Calculations on MoB [I41/amd] (+2% uniaxial strain along [110]) with PBEsol yield a DOS within ~0.2 eV of EF of 0.341 states/eV per atom, an E_strained − E_unstrained of 6.897 meV/atom and a uniaxial normal stress (compression negative) of 10.71 GPa.
Calculations on Li6SbBi [R-3m] with PBEsol yield a lowest optical phonon frequency at Γ (imaginary shown as negative) of 57.54 cm-1.
Calculations on Ti3ScN4 [Pm-3m] (keeping the ScAl3N4 lattice) with PBEsol yield a mean NN distance of 2.094 Å and an average Ti-site bond length (6 nearest neighbors) of 2.094 Å.
Calculations on Ni2GeSi [Pmm2] (+2.4% uniaxial strain along [100], other dimensions held) with PBE yield a mean NN distance of 2.370 Å, a shortest Si–neighbor distance in the first coordination shell of 2.340 Å and a longest Si–X distance (X = first-shell neighbor) of 2.801 Å.
With SevenNet-0 (machine-learned potential), we obtain for Mo2TaTi [Imm2] a formation enthalpy of -0.3 eV per atom.
With MACE-MPA-0 (machine-learned potential), we obtain for MnCoFe2 [P4/mmm] a G_Hill of 59.60 GPa, a Hill Young's modulus EH of 153.4 GPa, an elastic constant C11 of 237.7 GPa, an elastic constant C12 of 0.66 GPa, an elastic constant C13 of 112.3 GPa and an elastic constant C33 of 163.6 GPa.
Calculations on TaSbS5 [I4mm] with LDA (remark: doubtful: it includes the strain energy of another functional's geometry) yield a formation enthalpy of -0.2 eV per atom.
Calculations on ZrSiC2 [P3m1] (keeping the TiSiC2 lattice) with RPBE yield a calculated smallest valence-to-conduction band gap at the same k-point of 0.591 eV.
With HSE06@PBE, we obtain for Hf2SrBaO6 [Imm2] ([100]–[010] shear strain: +1.12%) a calculated smallest valence-to-conduction band gap at the same k-point of 5.656 eV.
Calculations on calcite calcium carbonate [R-3c] (biaxial ε∥ = +1.6%, (0001) plane) with r2SCAN+D4 yield a hole effective mass mh* harmonically averaged over directions of 2.743 m₀, an E_strained − E_unstrained of 2.516 meV/atom and an average in-plane normal stress (+ tensile, − compressive) of 2.218 GPa.
Calculations on cubic germanium telluride with PBEsol yield a S-wave velocity of the polycrystalline material of 2.665 km s⁻¹ and a Debye temperature from elastic constants of 291.6 K. Experimentally, GeTe (R3m) has a transverse speed of sound of 1.74 km/s (polycrystal, 300 K, resonant ultrasound). Experimentally, GeTe (rhombohedral, R3m) has a Debye temperature of 215.3 K (ceramic, 300 K, from elastic constants, derived from ultrasonic sound velocities).
Calculations on a two-dimensional (2D) nanosheet of ReTiSe4 with PBE yield a work function of 5.3 eV.
With PBE, we obtain for Ni3Pd2Fe4Mn [P4mm] a cell length a of 2.647 Å, a c-axis lattice parameter of 17.94 Å, a density ρ of 8.817 g/cm3 and a mean NN distance of 2.559 Å.
With PBE, we obtain for Hf2Fe2Ti2Ge5 [Ibam] a formation enthalpy of -0.5 eV per atom.
Calculations on HfTaMoC3 [C2/c] (-2% uniaxial strain along [010]) with PBE yield a volume per atom of 11 Å^3/atom.
Calculations on strontium oxide (SrO) [P4/nmm] with rev-vdW-DF2 yield a CBM effective mass of 0.38 m₀. In the lab, SrO (Fm-3m) shows an electron mass of 0.77 m_e (polaron, Hall mobility).